| Formula | Symmetry | Functional | Remark | Volume per atom [Å³/atom] | experimental value |
|---|---|---|---|---|---|
| Na2ZnGe2S6 | Cc | BLYP | it relaxed far from the starting structure | 26.2 | volume 22.68 Å³/atom (293 K, diffraction) |